| Crystal | Space group | System | Functional | Remark | Result | experiment |
|---|---|---|---|---|---|---|
| disulfur dichloride (SCl) | No. 41 | - | rev-vdW-DF2 | - | volume 26.2 Å³/atom | - |
| InBAsSb | R3m | - | rSCAN | - | density of states within about 0.2 eV of the Fermi level 0.327 states/eV per atom; mean Fermi velocity 9.238 10⁵ m/s | - |
| NbMo | No. 65 | - | PET-MAD-S 1.6 (machine-learned potential) | - | bulk modulus 145 GPa | - |
| ScIn2AlO6 | No. 146 | ε_[0001] = +1%, uniaxial | RPBE | doubtful | hole mass (harmonic mean over directions) 2.328 m_e | - |
| Sc2Nb2AuAg | No. 1 | Cm configuration | PET-OMat-S (machine-learned potential) | - | volume 19.4 Å³/atom | - |
| Co5CuSn2 | Pmm2 | - | PET-OMat-S (machine-learned potential) | - | lowest optical phonon at the zone centre (negative if imaginary) 79.92 cm⁻¹ | - |
| dilithium oxide (Li2O) | No. 224 | - | r2SCANh | - | calculated band gap 4.05 eV | Li2O (Fm-3m): optical gap = 6.6 eV (optical absorption) |
| ordered K0.4Na0.6I | No. 139 | - | PET-MAD-S 1.6 (machine-learned potential) | - | volume 37.8 Å³/atom | - |